Simulation summary

Formula  Space group  Case  Method  Theoretical band gap [eV]  observed
GaIn4N5  No. 87  +0.8% uniaxial strain parallel to [100]  DFT-r2SCAN  0.55  Ga0.2In0.8N (alloy, P63mc): band gap = 0.98 eV (film, 10 K, photoluminescence)
Y5BSe4  No. 87  -  DFT-HSE06  0.00  -